Calculated properties

compound & symmetry & case & method & result & experiment \\
\hline
La4NiO7 & #12 & - & PBE+U & unit-cell parameter a 13.46 Å; unit cell dimension b 4.043 Å; unit-cell parameter c 9.420 Å; angle between the a and c axes of the conventional cell 133.5 ° & - \\
orthorhombic TiNiSi & #62 & under biaxial strain of +1% in the (001) plane & PBEsol & unit-cell parameter a 6.152 Å; unit cell dimension b 3.663 Å; unit-cell parameter c 6.904 Å; density 5.749 g/cm^3; average nearest-neighbor distance ⟨dNN⟩ 2.386 Å; shortest Ni nearest-neighbour distance 2.290 Å & TiNiSi (Pnma): a = 6.139 Å (powder, Guinier X-ray diffraction, on the paper's own axes) \\
vacancy-ordered double perovskite Rb2WCl6 & Fm-3m & -2% biaxial strain in the (111) plane & PBEsol & unit-cell parameter a 9.727 Å; density 4.098 g/cm^3; average nearest-neighbor distance ⟨dNN⟩ 2.590 Å; shortest Cl nearest-neighbour distance 2.357 Å; maximum first-shell Cl–neighbour separation r_max 2.357 Å; out-of-plane strain normal to (111) 1.257 % & unstrained Rb2WCl6 (Fm-3m): a = 9.957 Å (293 K, diffraction) \\
AuAlSe2 & - & 2D form & PBE & unit-cell parameter a 3.918 Å; unit cell dimension b 4.507 Å; average nearest-neighbor distance ⟨dNN⟩ 2.448 Å; vertical distance between the top and bottom atoms 3.266 Å; shortest Au nearest-neighbour distance 2.572 Å; maximum first-shell Au–neighbour separation r_max 2.658 Å & - \\
BiSb3Te6 & - & 2D form & PBE & unit-cell parameter a 4.329 Å; unit cell dimension b 7.511 Å; average nearest-neighbor distance ⟨dNN⟩ 3.037 Å; vertical distance between the top and bottom atoms 7.468 Å & - \\
Zr2WMoS8 & #156 & under 1 GPa & PBE+D3(BJ) & unit-cell parameter a 3.321 Å; unit-cell parameter c 23.79 Å; density 5.252 g/cm^3; average nearest-neighbor distance ⟨dNN⟩ 2.479 Å; shortest Zr nearest-neighbour distance 2.514 Å; maximum first-shell Zr–neighbour separation r_max 2.522 Å & - \\
GeTaCSn & #156 & under 4 GPa & PBEsol & unit-cell parameter a 3.338 Å; unit-cell parameter c 22.68 Å; density 8.750 g/cm^3; average nearest-neighbor distance ⟨dNN⟩ 2.273 Å; shortest Ge nearest-neighbour distance 2.610 Å; maximum first-shell Ge–neighbour separation r_max 3.338 Å & - \\
Pb2SnTiO6 & #25 & - & PBE & unit-cell parameter a 4.024 Å; unit cell dimension b 7.983 Å; unit-cell parameter c 4.310 Å; density 8.120 g/cm^3; average nearest-neighbor distance ⟨dNN⟩ 2.061 Å & - \\
perovskite SrTaNO2 & #140 & - & PBEsol & unit-cell parameter a 5.585 Å; unit-cell parameter c 8.193 Å; density 8.175 g/cm^3; average nearest-neighbor distance ⟨dNN⟩ 2.135 Å; shortest interatomic distance involving Ta 2.017 Å & a = 5.7, c = 8.078 Å (powder, X-ray diffraction) \\
Au4In7Sb & #38 & under 2 GPa & PBEsol & unit-cell parameter a 4.603 Å; unit cell dimension b 9.225 Å; unit-cell parameter c 12.97 Å; density 10.33 g/cm^3; average nearest-neighbor distance ⟨dNN⟩ 2.798 Å; shortest Sb nearest-neighbour distance 2.825 Å & - \\
ordered Ge0.2Si0.8 & #166 & - & PBEsol & unit-cell parameter a 3.874 Å; unit-cell parameter c 47.38 Å; density 2.993 g/cm^3; average nearest-neighbor distance ⟨dNN⟩ 2.359 Å; shortest Ge nearest-neighbour distance 2.381 Å; maximum first-shell Ge–neighbour separation r_max 2.402 Å & - \\
NaBa4V3O12 & #229 & - & PBE+U & unit-cell parameter a 8.111 Å & - \\
Pr4FeHg & #216 & - & PBE & unit-cell parameter a 13.94 Å & - \\
Pb5SSeTe3 & #107 & ε_[001] = +1.6%, uniaxial & PBE & unit-cell parameter a 4.527 Å; unit-cell parameter c 32.46 Å; density 7.636 g/cm^3; average nearest-neighbor distance ⟨dNN⟩ 3.045 Å; shortest Se nearest-neighbour distance 2.919 Å; maximum first-shell Se–neighbour separation r_max 3.435 Å & - \\
Si2CN4 & #41 & under biaxial strain of +2.4% in the (001) plane & PBEsol & unit-cell parameter a 5.640 Å; unit cell dimension b 14.35 Å; unit-cell parameter c 4.808 Å; density 2.121 g/cm^3; average nearest-neighbor distance ⟨dNN⟩ 1.514 Å; shortest Si nearest-neighbour distance 1.729 Å & Si2CN4 (Aea2): a = 5.44, b = 13.58, c = 4.81 Å (powder, diffraction, on the paper's own axes) \\
PbBr2 & #62 & ε_[100] = +2%, uniaxial & rev-vdW-DF2 & unit-cell parameter a 7.690 Å; unit cell dimension b 4.437 Å; unit-cell parameter c 12.95 Å; density 5.519 g/cm^3; average nearest-neighbor distance ⟨dNN⟩ 3.060 Å; shortest Pb nearest-neighbour distance 3.060 Å & unstrained PbBr2 (orthorhombic, Pnma): density = 6.69 g/cm³ (298 K) \\